Simulation summary

Q: What does DFT (PBE) give for Au₂Hf in I4/mmm?
A: The D(E) averaged from about 0.2 eV below to about 0.2 eV above EF is 0.516 states/eV per atom and the ⟨vF⟩ is 3.069 10⁵ m/s.

Q: What does SevenNet-l3i5 (machine-learned potential) give for Pb2RuNbO6 in P4/mmm?
A: The average volume per atom is 13.4 Å³ per atom.

Task: estimate the GFN1-xTB (tight binding) result for a sheet of Zr2SSe3.
Answer: directionally averaged hole effective mass (harmonic mean) 2.943 m0

Task: estimate the PET-OMat-S (machine-learned potential) result for a sheet of In3GaTe4 (+3% biaxial strain in its plane).
Answer: strain-induced change in total energy 11.91 meV per atom and average in-plane stress σ2D (+ tensile, − compressive) 1.456 N/m

Task: estimate the SevenNet-0 (machine-learned potential) result for alpha-Tl (remark: without LO-TO splitting).
Answer: maximum zone-center phonon frequency (no LO-TO splitting) 31 cm-1

Task: estimate the r2SCAN meta-GGA result for IK in Fm-3m (at 3 GPa).
Answer: theoretical VBM–CBM gap 5.04 eV
In experiments on IK (Fm-3m) at ambient pressure, the band gap is 6.3 eV.

Task: estimate the DFT-LDA result for MnTe in P6₃/mmc (at 4 GPa).
Answer: average volume per atom 20.0 Å³ per atom
Measurements on MnTe (P63/mmc) at ambient pressure find a volume of 25.20 Å³/atom (diffraction).

Task: estimate the DFT (PBE) result for AgCuGa₂Se₄ in I-4 (biaxial ε∥ = +2%, (001) plane) (remark: doubtful: the gap is so narrow that the bands may be crossed or inverted).
Answer: theoretical VBM–CBM gap 0.09 eV

Q: What does MACE-MPA-0 (machine-learned potential) give for CoFeMn in P3m1?
A: The lowest optical phonon frequency at Γ (imaginary shown as negative) is 99.07 cm-1.

Task: estimate the GW (G0W0@PBE) result for ZnO in F-43m (+3.6% shear strain between [001] and [110]).
Answer: theoretical min. direct gap 1.761 eV
In experiments on unstrained ZnO (zinc blende, F-43m), the band gap is 3.27 eV.

Task: estimate the PET-MAD-S 1.6+D3(BJ) (machine-learned potential) result for ordered Mg₀.₅Hg₀.₅S in P-4m2 (remark: without LO-TO splitting).
Answer: maximum zone-center phonon frequency (no LO-TO splitting) 358 cm-1

Task: estimate the DFT (PBE) result for MoN₃W₂ in Amm2 (biaxial ε∥ = +1.5%, (010) plane) (remark: doubtful).
Answer: strain-induced change in total energy 10.32 meV per atom

Task: estimate the r2SCAN meta-GGA result for K2PtC2 in P-3m1.
Answer: ΔHf -0.23 eV per atom

Task: estimate the SevenNet-0 (machine-learned potential) result for SrCeO3 in P3m1 (-3% biaxial strain in the (0001) plane).
Answer: average volume per atom 15.3 Å³ per atom

Q: What does GLLB-SC give for delafossite-type CuN₂Ta (biaxial ε∥ = +0.8%, (10-10) plane) (remark: doubtful)?
A: The electron effective mass is 0.49 m0.

Q: What does DFT (PBEsol) give for N₃NbTi₂ in C2/m?
A: The ΔHf is -1.71 eV per atom.